Simulation summary

HISS gives cubic diamond (carbon) a cell volume per atom of 5.5 Å3/atom. Measurements on C (Fd-3m) find a volume of 5.67 Å³/atom (313 K, diffraction).